compound & symmetry & system & method & remark & result & experiment \\
\hline
Ag6GeO4(SeO4) & I41/amd & - & r²SCAN & - & mean atomic volume 14.4 Å^3/atom & - \\
melilite-type Ba2ZnGe2O7 & - & - & the study of doping limits (r2SCAN, against HSE06's band edges) & - & n-type dopability limit below the conduction-band minimum (CBM) 0.23 eV & - \\
trigonal LiGeSbTe3 & P3m1, no. 156 & - & r2SCANh & - & theoretical direct gap E_g^dir 1.33 eV; theoretical E_gap with SO coupling 0.81 eV; mass density 5.75 g/cm³; energy relative to the most stable decomposition products 55 meV per atom & - \\
tetragonal HfVGe & I4/mmm, no. 139 & (1 1 2) slab & r²SCAN & - & E_surf 1.98 J/m2 & - \\
orthorhombic LaPS & Pnma, no. 62 & - & r2SCAN+rVV10 & - & mass density 4.85 g/cm³; energy relative to the most stable decomposition products -70 meV per atom; atomization energy per atom 5.54 eV/atom & - \\
tetragonal AgZn2InTe4 & I-42m, no. 121 & V_Te^{×} & r2SCAN+rVV10 & - & change in net spin moment caused by a single vacancy 0.00 Bohr magnetons & - \\
hexagonal InGaO3 & P63/mmc & - & r²SCAN & - & mean atomic volume 11.5 Å^3/atom & volume 11.42 Å³/atom (diffraction) \\
hexagonal Ho6CoSb2 & P-62m, no. 189 & - & r²SCAN & 4f moments left out & largest local moment 1.19 Bohr magnetons; magnetization 0.16 T; magnitude of the spin polarisation of the Fermi-level density of states 28 %; energy by which FM order is favored over the best competing order 78 meV per magnetic atom & - \\
orthorhombic Sc2Pt3Si5 & Ibam, no. 72 & (1 2 1) slab & r²SCAN & - & adsorption energy of the undissociated H2S molecule with the r²SCAN meta-GGA -0.83 eV & - \\
defect chalcopyrite HgGa2S4 & I-4 & - & r2SCAN+rVV10 & - & mass density 4.97 g/cm³; energy relative to the most stable decomposition products -26 meV per atom; atomization energy per atom 3.41 eV/atom & density 5 g/cm³ (defect chalcopyrite) \\
hexagonal MnPdAs & P-62m, no. 189 & - & r²SCAN & - & elastic shear modulus 18 GPa; E-modulus 52 GPa & - \\
orthorhombic Ca3VN3 & Cmcm, no. 63 & - & r2SCANh & - & theoretical direct gap E_g^dir 1.85 eV; mass density 3.21 g/cm³; energy relative to the most stable decomposition products -56 meV per atom & - \\